Calculated properties

Al1 Ga1 N2 [No. 156]
functional: HSE06@PBE
computed largest energy gap near the Fermi level: 3.687 eV
computed ε(lowest unoccupied) − ε(highest occupied): 3.687 eV

Ir1 Ru1 [No. 164], (0001) surface, slab thickness = 8.6 Å
functional: r²SCAN
electronic density of states near the Fermi level (within about 0.2 eV): 0.846 states/eV per atom

Cd2SnSe3 [P-3m1], neutral Sn interstitial, 24-atom cell, from the pure elements
functional: GGA-PBE
formation energy E_f: 2.62 eV

lautite (CuAsS), (100) surface, slab thickness = 16.9 Å
functional: GGA-PBEsol
work function φ: 4.33 eV

CaF2-type nickel disilicide, (110) surface, slab thickness = 5.7 Å
functional: GGA-PBE
work function φ: 4.90 eV
experimental value: NiSi2 (Fm-3m): work function = 5.03 eV

Au1 Ga1 Li2 [No. 216], (110) surface, slab thickness = 8.7 Å
functional: LDA
remark: doubtful: it includes the strain energy of another functional's geometry
specific surface energy: 0.98 J/m²

C1 N2 Ti3 [No. 71], (010) surface, slab thickness = 6.3 Å
functional: LDA
work function φ: 3.53 eV

Ag2 Sr1 [No. 74]
functional: GGA-PBE
electronic density of states near the Fermi level (within about 0.2 eV): 0.351 states/eV per atom

SbI3Cl8 [P-1], O substituting for Cl (site 2 of 4), 1 in 24
functional: PBE+D3(BJ)
total magnetic moment per cell: 1 μ_B
largest on-site spin moment: 0.332 μ_B

WTeS [C2/m], sheet, 1 layer
functional: PBE+D3(BJ)
ionization potential: 4.77 eV

A7 elemental antimony, neutral C interstitial, 32 atoms/cell
functional: GGA-PBEsol
maximum host-atom displacement: 0.733 Å

ScBi2AlO6 [R3]
functional: LDA
lattice constant a: 5.499 Å
cell length c: 13.63 Å
theoretical density: 8.179 g/cm^3
average nearest-neighbor distance: 2.004 Å
average distance between Bi and its 6 nearest neighbours: 2.388 Å

Nb [Im-3m], (110) surface, 9.2 Å film
functional: GGA-PBE
electronic density of states near the Fermi level (within about 0.2 eV): 1.218 states/eV per atom

Si4 Ti1 V1 [No. 38]
functional: rVV10
computed band gap: 0.00 eV

Re1 Si4 V1 [No. 12], (100) surface, slab thickness = 19.1 Å
functional: GGA-PBEsol
specific surface energy: 2.69 J/m²

Sc2O3 (scandium(III) oxide) [No. 167]
functional: r²SCAN
lattice constant a: 5.348 Å
cell length c: 14.27 Å
theoretical density: 3.887 g/cm^3
average nearest-neighbor distance: 2.072 Å
minimum distance between any two atoms: 2.072 Å
experimental value: Sc2O3 (Ia-3): density = 3.864 g/cm³ (powder, given as specific gravity)

Hf2CN [R-3m], (10-10) surface, 3.7 Å film
functional: LDA
average nearest-neighbor distance: 2.050 Å
slab thickness d between the centres of the outermost atoms: 3.694 Å
minimum distance between any two atoms: 1.971 Å

Mg3 O4 Zn1 [No. 166]
functional: PET-OMAD-S+D3(BJ) (machine-learned potential)
mean atomic volume: 9.2 Å3/atom

1T-SnSSe, two-dimensional (2D) nanosheet, 4 monolayers
functional: LDA
remark: doubtful
ionization potential: 5.79 eV

Al3 Cu1 Pt1 Ti1 [No. 38], (010) surface, slab thickness = 5.5 Å
functional: r²SCAN
remark: doubtful: it includes the strain energy of another functional's geometry
specific surface energy: 1.89 J/m²

C11b FeAl2, neutral H interstitial, 27 atoms/cell
functional: GGA-PBEsol
total magnetic moment per cell: 0.999 μ_B
largest on-site spin moment: 0.162 μ_B

As1 Pb2 Pd3 [No. 166], neutral antisite Pd on the Pb sublattice, 24-site supercell, all Δμ = 0 relative to the elemental phases
functional: MACE-MPA-0 (machine-learned potential)
formation energy E_f: 0.12 eV

HfTiSiGe [Pm], (010) surface, 16.5 Å film
functional: LDA
remark: doubtful: it includes the strain energy of another functional's geometry
specific surface energy: 2.04 J/m²

Al1 Cu1 [No. 123], (110) surface, slab thickness = 3.9 Å
functional: EAM (force field)
specific surface energy: 1.46 J/m²

In1 N2 Sc1, film with its surfaces parallel to the (11-20) planes, thickness ~7 Å, Y replacing the outermost Sc atoms
functional: GGA-PBE
electron affinity (EA): 2.98 eV

Ag3 Li1 [No. 139]
functional: TPSS
electronic density of states near the Fermi level (within about 0.4 eV): 0.278 states/eV per atom

Ag2 Al1 Ga1 O4 [No. 164]
functional: HSE06@PBE
computed band gap: 2.20 eV

Cd1 Mg1 O6 Zn4 [No. 156]
functional: LDA
lattice constant a: 3.241 Å
cell length c: 15.93 Å

Rb2TeBr6 (rubidium hexabromotellurate(IV)) [No. 225]
functional: GW (G0W0 from PBE)
computed band gap: 2.73 eV
experimental value: optical gap = 2.0 eV (300 K, diffuse reflectance)

Al1 Ga2 In1 O6 [No. 146]
functional: GGA-PBEsol
theoretical density: 6.226 g/cm^3
average nearest-neighbor distance: 1.935 Å
lattice constant a: 5.086 Å
cell length c: 13.47 Å
average distance between Al and its 6 nearest neighbours: 1.943 Å
average distance between In and its 6 nearest neighbours: 2.171 Å

Hf1 S1 Se1, neutral Hf vacancy in a sheet, 36 atoms/cell
functional: PW91
ionization potential: 6.29 eV

cubic indium(III) nitride, (110) surface, slab thickness = 10.6 Å
functional: revPBE+D3(BJ)
ionization potential: 5.05 eV